At the PBE+D3(BJ) level, a 2D form of AsFMo in R3m (2 ML) shows a mean distance to the closest neighbouring atom of 2.312 angstrom, a thickness excluding van der Waals radii of 9.255 angstrom and a mean spacing of neighbouring layers of 6.075 angstrom.
At the PBEsol+D3(BJ) level, InSe in R3m shows a calculated E_gap of 0.3 eV. When it is measured, the band gap is 1.32 eV (rhombohedral, indirect).
According to MACE-MPA-0 (machine-learned potential), a (11-20)-oriented surface of Al2CS in R3m (6.8 Å thick) has a surface energy γ of 1.0 J m⁻².
At the GFN1-xTB (tight binding) level, a Ge_C⁰ center in CGeSi2 in P3m1 (36 atoms per supercell) shows a mean density of states in a window of roughly ±0.4 eV centred on EF of 0.104 states/eV per atom.
According to PBE+D3(BJ), Bi2AlGaO6 in R3 has a volume per atom of 12 A^3/atom.
According to rSCAN, a V_Si⁰ center (next to 3 Mo, 1 Nb, 5 Si and 1 W) in MoNbSi6W in Fmm2 (27 atoms per supercell) has a mean density of states in a window of roughly ±0.4 eV centred on EF of 0.354 states/eV per atom.
At the PBE level, a neutral O vacancy (next to 2 Ru) in K2RuMoO6 in P4/mmm (30-atom cell) shows a mean density of states in a window of roughly ±0.4 eV centred on EF of 0.364 states/eV per atom.
At the LDA level, a 2D form of S3Sb2 in R-3m (2 ML) shows an electron affinity χ of 5.2 eV.
At the optB86b-vdW level, As substituting for Ge in Ge in Ia-3 (1 in 32) shows a mean density of states in a window of roughly ±0.4 eV centred on EF of 0.274 states/eV per atom.
At the PBEsol level, AgBr2Cl3LiNa3 in Imm2 shows a volume per atom of 22 A^3/atom.
According to PBEsol, a 2D form of STe3TiW (remark: doubtful) has a workfunction of 4.9 eV.
At the rev-vdW-DF2 level, Ge7SSe5SnTe2 in Pm shows a D_calc of 5.475 g/cc, a mean distance to the closest neighbouring atom of 2.602 angstrom, a unit-cell edge length a of 8.750 angstrom, a cell parameter along the b axis of 3.998 angstrom, a lattice constant c of 12.11 angstrom and a lattice angle β of the conventional cell of 110.5 °.
According to LDA (VWN), Co3GeSi2Ti3 in P-6 (remark: doubtful: it includes the strain energy of another functional's geometry) has an excess enthalpy over a mechanical mixture of P-62m TiCoGe and P-62m TiCoSi of -8.976 meV/atom.
According to MACE-MPA-0+D3(BJ) (machine-learned potential), a V_Ga⁰ center in GaIn2N4Y in Cm (32-atom simulation cell, with respect to the elemental phases) has a formation energy E_f of 4.8 eV.
At the PBEsol level, a (110)-oriented surface of beta-O7Si2Y2 (5.4 Å thick) shows a surface energy γ of 1.1 J m⁻².
At the r²SCAN level, a (100)-oriented surface of F4FeMg in Cmmm (10.0 Å thick) shows a largest on-site spin moment of 3.437 μB.
According to PBEsol, a (100)-oriented surface of Al4CuRu in I422 (8.9 Å thick) has a mean distance to the closest neighbouring atom of 2.502 angstrom, a film thickness measured between the outermost atomic centers of 7.384 angstrom and a minimum interatomic distance of 2.478 angstrom.
At the PBEsol level, CrIr6MnSi8 in R3 shows a mean density of states in a window of roughly ±0.4 eV centred on EF of 0.515 states/eV per atom, a spin polarisation near the Fermi level of -6.97 %, a largest on-site spin moment of 1.567 μB and an excess enthalpy over a mechanical mixture of R3 CrIr3Si4 and R3 MnIr3Si4 of 2.006 meV/atom.
According to r²SCAN, the (110) surface of C in Fd-3m (18.9 Å film, hydrogen-capped) has a slab thickness between the outermost non-H nuclei of 17.59 angstrom and a minimum interatomic distance excluding H atoms of 1.522 angstrom.
At the PBE level, a 2D form of β-GaS in P63/mmc (1L nanosheet) shows a calculated E_gap of 2.6 eV. In experiments on GaS (2H hexagonal, P63/mmc), the band gap is 2.7 eV (few layers, 5 layers, spectroscopic imaging ellipsometry).
According to BLYP, the (010) surface of FePdNi in Imm2 (5.3 Å film) has a total magnetic moment per atom of 1.4 μB/atom.
According to TPSS, GeHfO8SnW in Imm2 (remark: doubtful: it includes the strain energy of another functional's geometry) has a heat of formation of -2.1 eV/atom.
According to PBEsol, Al6As5P in Pm has a volume per atom of 22 A^3/atom.
According to r2SCAN+rVV10, the (11-20) surface of Zr2CS MAX phase in P63/mmc (8.6 Å film) (remark: doubtful: it includes the strain energy of another functional's geometry) has a surface energy γ of 2.6 J m⁻².